Calculated properties

- trigonal ordered HgTe0.5S0.5 in P3m1: hybrid DFT (HSE06) theoretical energy gap 0.00 eV
- rhombohedral InBi15La16O48 in R3: B3LYP theoretical energy gap 4.31 eV
- monoclinic Nb3CuO8 in P21/c: hybrid DFT (HSE06) theoretical energy gap 1.75 eV [experimental value: band gap = 1.3 eV (300 K)]
- monoclinic Au8As7O32P in C2: hybrid DFT (HSE06) theoretical energy gap 3.74 eV
- rhombohedral TaTi3C2 in R-3m: r2SCAN+rVV10 theoretical energy gap 0.00 eV
- wolframite-type scandium niobate in P2/c: QSGW theoretical energy gap 6.63 eV [experimental value: band gap = 4.8 eV (monoclinic wolframite-type, powder, UV-vis diffuse reflectance)]
- tetragonal Ag2KPS4 in I-42m: G0W0 with spin-orbit coupling theoretical energy gap 2.48 eV [experimental value: optical gap = 2.92 eV (at an unstated temperature, from a Tauc plot)]
- tetragonal MoBe15S16 in I-42m: hybrid DFT (HSE06) theoretical energy gap 1.16 eV
- hexagonal HfK2O3 in P63/mcm: DFT (r2SCAN) theoretical energy gap 4.85 eV
- orthorhombic Mo2GdCsO8 in Pccm: hybrid DFT (HSE06) theoretical energy gap 5.07 eV
- dmitryivanovite (monocalcium aluminate): HSEsol theoretical energy gap 6.25 eV
- monoclinic B8O in Cm: hybrid DFT (HSE06) theoretical energy gap 3.15 eV
- BaAgTeF in P4/nmm: r2SCAN+rVV10 theoretical energy gap 2.09 eV
- tetragonal ordered Ta0.5Nb0.5O2 in I41: hybrid DFT (HSE06) theoretical energy gap 1.22 eV
- monoclinic ordered NiGe0.5Si0.5 in P21/m: r2SCAN+rVV10 theoretical energy gap 0.00 eV
- tetragonal Ir2RbSb2 in I4/mmm: DFT (r2SCAN) theoretical energy gap 0.00 eV
- Lu4Hf3O12 in P-1: hybrid DFT (HSE06) theoretical energy gap 6.20 eV
- trigonal WSc2Ba3O9 in P-3m1: DFT (r2SCAN) theoretical energy gap 2.90 eV
- PtC2O4N3H8Cl2 in P-1: hybrid DFT (HSE06) theoretical energy gap 3.42 eV
- monoclinic P4O3S6 in P21/m: an optimally tuned hybrid theoretical energy gap 5.43 eV
- tetragonal Ba3OTe2 in P4/nmm: hybrid DFT (HSE06) theoretical energy gap 1.34 eV
- tetragonal Cd7Hg16Mg8BaS32 in I-42m: HSEsol theoretical energy gap 1.68 eV
- monoclinic KHTeOF4 in P21: r2SCAN+rVV10 theoretical energy gap 5.79 eV
- orthorhombic CuY3Ge2 in Pnma: r2SCAN+rVV10 theoretical energy gap 0.00 eV